First-principles data

Ag₃Y₂In₃ in P6̄m2 | PBEsol | formation enthalpy: -0.1 eV/atom
W₂CTa in R3̄m | PET-OMAD-S (machine-learned potential) (remark: without LO-TO splitting) | highest Γ-point phonon frequency: 613 1/cm
Ti₄VC₅ in R3̄m | LAK | density of states N(E) averaged over approximately E_F ± 0.2 eV: 0.235 states/eV per atom
BaSrZrSnO₆ in P4₂/mmc | PBE (remark: doubtful: it includes the strain energy of another functional's geometry) | formation enthalpy: -2.8 eV/atom
hexagonal disodium carbonate, (0001) in-plane biaxial strain of +1.5% | PBE (remark: doubtful) | hole effective mass m_h* harmonically averaged over directions: 2.241 m_0
Ti5C2N3 in R-3m | MACE-MPA-0 (machine-learned potential) | shear modulus (VRH average): 197.0 GPa | Hill-averaged Young's modulus: 478.3 GPa | C11: 541.5 GPa | C12: 148.9 GPa | C13: 155.1 GPa | C33: 507.5 GPa [lab value: Ti5C2N3 (alloy, Fm-3m): Young's modulus 459 GPa (298 K, sound velocity); TiC0.40N0.60 (alloy, Fm-3m): shear modulus 199 GPa (296 K, surface Brillouin scattering)]
CrMnP₂S₆ in C2 | rev-vdW-DF2 | atomic volume: 19 A^3/atom
TiMoN₂ in P4/mmm, at the lattice parameters of TiNbN₂ | PBE | density of states N(E) averaged over approximately E_F ± 0.2 eV: 0.677 states/eV per atom